Simulation summary

## hexagonal MnYO3 [P63cm, #185]
r2SCAN meta-GGA results
μ_spin(Mn): 3.18 μ_B
observed: ordered moment = 2.9 μB (hexagonal, for Mn, 30 K, neutron powder diffraction)

## MoBr3 [Pmmn, #59]
DFT (PBE) results
E_form: -0.60 eV/atom
observed: MoBr3 (phase not stated): formation enthalpy = -284 kJ/mol (298 K)